Computed values

formula & symmetry & case & theory & remark & calculated smallest direct gap [eV] & measured \\
\hline
rubidium bromide & - & (001)-cut slab, ≈10-Å-thick layer & HSE06 & - & 5.424 & - \\
Sc2BiO4Br & - & (101) film, about 7 Å thick (on the ordered crystal's own axes), with S for the outermost O & HSEsol & - & 4.162 & - \\
ordered Mg$_{0.5}$Zn$_{0.5}$Br$_2$ & P2/m & two-dimensional (2D) nanosheet, 2-layer & HSE06+D3(BJ) & - & 4.859 & - \\
alumina & R$\bar{3}$ & - & BLYP+D3(BJ) & - & 6.184 & Al2O3 (α, R-3c): band gap = 8.8 eV (direct) \\
ordered Sc$_{0.5}$Al$_{0.5}$N & R3m & - & rSCAN & - & 3.557 & - \\
barium chloride & - & (110)-cut slab, thickness ~10 Å, Sr replacing the outermost Ba atoms & HSE06@PBE & - & 5.815 & - \\
Mg$_2$CdZnO$_4$ & P3m1 & - & HSE06 & - & 2.374 & - \\
Al$_3$PAs$_2$ & P3m1 & - & HSE06 & - & 2.851 & - \\
cubic aluminum nitride & F$\bar{4}$3m & (110)-oriented surface, slab thickness = 6.2 Å & PBE & - & 2.747 & AlN (F-43m): smallest direct gap = 5.93 eV (film, spectroscopic ellipsometry) \\
Cd$_2$HgTe$_3$ & I$\bar{4}$m2 & - & PBE & doubtful: the gap is so narrow that the bands may be crossed or inverted & 0.049 & - \\
PbSnS2 & Amm2 & (010) surface, 4.1 Å film & r²SCAN & doubtful & 1.703 & - \\
In2GaAl2As5 & R3m & (11-20) surface, 6.2 Å film & PBEsol & - & 0.525 & - \\
W$_3$S$_4$Se$_2$ & Cm & - & LAK & - & 1.954 & - \\
Cd3Zn2S5 & Cm & (010) surface, 4.0 Å film & HSEsol & - & 3.263 & - \\
zincblende indium phosphide & - & (110)-oriented surface, slab thickness = 16.6 Å & PBEsol & - & 0.950 & bulk InP (cubic (-43m), F-43m): band gap = 1.35 eV \\
diamond cubic silicon & Fd$\bar{3}$m & (111)-oriented surface, d$_{slab}$ = 18.9 Å, hydrogen termination & PBEsol & - & 1.571 & bulk Si (diamond, Fd-3m): smallest direct gap = 3.4 eV (approximate) \\
wurtzite silicon carbide & - & (11$\bar{2}$0)-oriented surface, d$_{slab}$ = 7.7 Å, hydrogen termination & PBE+D3 & - & 3.049 & bulk SiC (cubic, F-43m): smallest direct gap = 6.0 eV (300 K) \\
ordered Mg$_{0.5}$Cd$_{0.5}$S & P4/mmm & - & HSE06@PBE & - & 2.482 & - \\
In6TeSSe4 & Cm & sheet, 1 layer & LDA & - & 1.393 & - \\
ordered Cd$_{0.5}$Hg$_{0.5}$Te & - & (11$\bar{2}$0)-cut slab, ~9 Å slab cut parallel to {110} of the cubic parent structure, with Se occupying the outermost Te sites & HSE06 & - & 1.421 & - \\
rutile hafnium oxide & P4$_2$/mnm & (001)-oriented surface, slab thickness = 6.4 Å & HSE06@PBE & - & 5.824 & bulk HfO2 (monoclinic, P21/c): smallest direct gap = 5.61 eV (powder, 300 K, diffuse reflectance) \\
bismuth sulfide & R$\bar{3}$m & - & HSE06@PBE & - & 1.270 & Bi2S3 (Pnma): smallest direct gap = 1.7 eV (electrodeposited film) \\
GaAlSbAs & R3m & - & HSEsol & - & 1.047 & - \\
GaAlNAs & P3m1 & (11$\bar{2}$0)-oriented surface, slab thickness = 3.5 Å & PBEsol & - & 2.173 & - \\